Computed values

* monoclinic MgSnO2(OH)2 (P21/c, monoclinic): r2SCAN+rVV10, averaged at 300 K average effective mass of holes 4.92 m₀
* tetragonal K2Li2Zn3S5 (I-4, tetragonal): r2SCAN meta-GGA ρ_calc 2.84 g/cc, energy above the lowest-energy combination of other phases 33 meV/atom, cohesive energy (E_coh) 3.23 eV/atom
* Y4Hf6Ga2N5 (C2/m): DFT (PBEsol) theoretical energy band gap 0.00 eV
* monoclinic HfV2MoO10 (Pc, monoclinic): r2SCAN+rVV10 ρ_calc 3.97 g/cc, energy above the lowest-energy combination of other phases 23 meV/atom, cohesive energy (E_coh) 6.30 eV/atom
* cubic TaSi4N7 (F-43m, cubic): HSE06 hybrid DFT theoretical energy band gap 3.00 eV
* monoclinic Li2ZnSnSe2S2 (Pc, monoclinic): r2SCAN meta-GGA ρ_calc 3.77 g/cc, energy above the lowest-energy combination of other phases 2 meV/atom, cohesive energy (E_coh) 3.36 eV/atom
* rhombohedral ordered Ba0.5Ca0.5Te (R-3m, rhombohedral): the study of doping limits (r2SCAN+rVV10, against HSE06's band edges) lowest Fermi level attainable by p-type doping, referenced to the VBM -0.45 eV, depth of the n-type pinning level below the bottom of the conduction band -1.32 eV
* orthorhombic ScZrC (Pmmn, orthorhombic): r2SCAN meta-GGA B0 110 GPa
* monoclinic Li23CuHf12O36 (C2, monoclinic): r2SCAN meta-GGA ρ_calc 6.79 g/cc, energy above the lowest-energy combination of other phases 15 meV/atom, cohesive energy (E_coh) 5.99 eV/atom
* monoclinic Mg2P2Se6 (C2/m, monoclinic): HSE06 hybrid DFT net magnetic moment μ 0.00 μB/atom
* trigonal Ca2VO3 (P-3m1, trigonal): HSE06 hybrid DFT formation energy per atom -2.81 eV/atom
* tetragonal BaLa2MnO5 (I4/mcm, tetragonal), (101)-oriented surface: r2SCAN+U γ_surf 1.06 J/m^2
* MnHfO3 (R-3): r2SCAN+U formation energy per atom -3.10 eV/atom
* tetragonal HoNi4As2 (P42/mnm, tetragonal): r2SCAN meta-GGA ρ_calc 9.49 g/cc, DOS(EF) 0.70 per eV per atom
* rhombohedral SiO2 (R-3m, rhombohedral): r2SCAN meta-GGA formation energy per atom -2.99 eV/atom; vs experiment: SiO2 (P3221): formation enthalpy = -910.6 kJ/mol (298.15 K, CODATA key value)
* tetragonal VW4Ge2Si (I4/mcm, tetragonal), (101)-oriented surface: r2SCAN meta-GGA vacuum work function 4.60 eV